Simulation summary

Compound, Space group, Case, Method, Remark, Volume [Å³/atom], experiment
ordered Sn0.625Ge0.375, "Cm, No. 8", +1% uniaxial strain along [010], PET-OMat-S (machine-learned potential), -, 32, -
Li6Se2ClI, P4/mmm, -, PBE, -, 23, -
BiPd, Cmc21, -, r2SCAN, -, 22, volume 20.90 Å³/atom (diffraction)
AlGa5N3Sb3, "Pm, No. 6", -, PBE, -, 23, -
LaSc5GaN7, Cm, -, PET-OMat-S+D3(BJ) (machine-learned potential), -, 12, -
CoIrPtRuSi8, "Pmm2, No. 25", -1.2% biaxial strain in the (001) plane, PBEsol, -, 14, -
CN2Nb4Ta2, "C2, No. 5", -0.5% uniaxial strain along [001], r2SCAN, -, 14, -
TaNbS4, P-6m2, -, rev-vdW-DF2, -, 19, -
BCMo, "P-6m2, No. 187", -, LDA, -, 8, -
Bi2STe2, "R-3m, No. 166", +0.8% biaxial strain in the (0001) plane, CHGNet 0.3.0+D3(BJ) (machine-learned potential), -, 31, unstrained Bi2STe2 (R-3m): volume 32.48 Å³/atom (diffraction)
cristobalite-type boron phosphate, -, -, PBE+D3(BJ), -, 10, volume 10.38 Å³/atom (diffraction)
Al2TaBiO8, P2, -, r2SCAN, -, 10, -
CoFe7MnNi5, "P4mm, No. 99", -, PBEsol, doubtful, 11, -
CuW3, "P2/m, No. 10", -, PET-OMAD-S (machine-learned potential), -, 15, -
PtPdSi2, Pmn21, +1.5% uniaxial strain along [010], PBEsol, -, 15, -
Co2NiSi6, I4/mmm, +1.2% biaxial strain in the (001) plane, PBE, -, 13, -
orthorhombic zinc germanium nitride, "Pna2_1, No. 33", -, PET-OMat-S+D3(BJ) (machine-learned potential), -, 11, volume 11.40 Å³/atom (diffraction)
cubic perovskite AgF3Mg, "Pm-3m, No. 221", -, SevenNet-l3i5 (machine-learned potential), -, 13, -
CoGdNi4, "Cmmm, No. 65", -, PBEsol, -, 13, -
ordered Mg0.2Zn0.8S, "R3m, No. 160", +0.5% biaxial strain in the (0001) plane, MACE-MPA-0 (machine-learned potential), -, 21, -
CoInNb2S2, "Pm, No. 6", -, PET-OMat-S (machine-learned potential), -, 17, -
cubic vanadium carbide, -, -, r2SCAN, -, 9, volume 9.14 Å³/atom (diffraction)
D022 tantalum trialuminide, -, -, vdW-DF-C09, -, 16, "volume 15.75 Å³/atom (293 K, diffraction)"
TaMoN, P4/nmm, -, PBE, -, 13, volume 12.34 Å³/atom (diffraction)